How well do first-principles methods describe hexagonal CsMgCl3 (P63/mmc)?

Band gap. Calculations give 6.16 eV with r²SCAN+rVV10, 4.90 eV with DFT-LDA, 5.25 eV with optB88-vdW, 5.02 eV with WC, 5.38 eV with revPBE, 6.59 eV with HSE06 hybrid DFT, 6.09 eV with r2SCAN meta-GGA, 4.95 eV with DFT (PBEsol), 9.43 eV with GLLB-SC, 6.90 eV with B3LYP, 5.13 eV with PBE+D3(BJ), 5.11 eV with DFT (PBE), 8.87 eV with an optimally tuned hybrid with spin-orbit coupling and 5.14 eV with PBEsol+U. In the lab it is 8.5 eV.